Calculated properties

## LiS [P-1, #2]
HSE06 results
calculated lowest direct band-gap energy E_dir: 2.967 eV

## SrLa2PbO6 [R-3], on the lattice of SrLa2SnO6
HSE06 results
calculated lowest direct band-gap energy E_dir: 4.939 eV

## PtSnHf2S8 [C2/m, #12]
HSE06 results
calculated lowest direct band-gap energy E_dir: 1.524 eV

## InKRb2Br4 [P2/m, #10], -1% uniaxial strain parallel to [001]
sX-LDA results
calculated lowest direct band-gap energy E_dir: 3.523 eV

## Sn3Pb5O12 [P1], -0.5% biaxial strain in the (001) plane
DD-r2SCANH+SOC results
calculated lowest direct band-gap energy E_dir: 2.127 eV

## ZnGa2GeN4 [I-4, #82]
HSE06 results
calculated lowest direct band-gap energy E_dir: 2.869 eV
measured: ZnGa2GeN4 (alloy, P63mc): band gap = 3.02 eV

## AlPSiS [P3m1, #156], in the unit cell of AlAsSiS
LDA (VWN) results
calculated lowest direct band-gap energy E_dir: 1.613 eV

## Na2ZnSiS2Se2 [Fmm2], +2.4% biaxial strain in the (010) plane
HSE06 results
calculated lowest direct band-gap energy E_dir: 2.549 eV

## Al2InS3 [C2/m, #12]
DD-r2SCANH results
calculated lowest direct band-gap energy E_dir: 3.118 eV

## Zn2CaAs2 [P-3m1, #164], ε_biax = -3% in the (0001) plane
r²SCAN results
calculated lowest direct band-gap energy E_dir: 1.389 eV

## Sn2TiZrC4 [P3m1, #156]
HSE12s results
calculated lowest direct band-gap energy E_dir: 2.137 eV

## SrSb2HfO6 [R3, #146]
HISS results
remark: doubtful
calculated lowest direct band-gap energy E_dir: 5.271 eV
hole effective mass (harmonic mean over directions): 2.582 m₀
G_H: 20.69 GPa
E_VRH: 55.93 GPa
C11: 125.6 GPa
C12: 76.17 GPa

## SnHfO4 [Cmmm, #65], ε_biax = -3% in the (001) plane
DD-r2SCANH results
calculated lowest direct band-gap energy E_dir: 5.311 eV

## C3BrN [P21/m], at 3 GPa
LDA results
calculated lowest direct band-gap energy E_dir: 2.632 eV

## ordered Sc0.5Ga0.5N [Pmm2, #25], in the unit cell of ScInN2
HISS results
calculated lowest direct band-gap energy E_dir: 2.446 eV

## anatase TiO2, +1% uniaxial strain parallel to [110]
HSE06 results
calculated lowest direct band-gap energy E_dir: 3.946 eV
measured: unstrained TiO2 (anatase, I41/amd): smallest direct gap = 3.98 eV (experiment quoted from earlier work)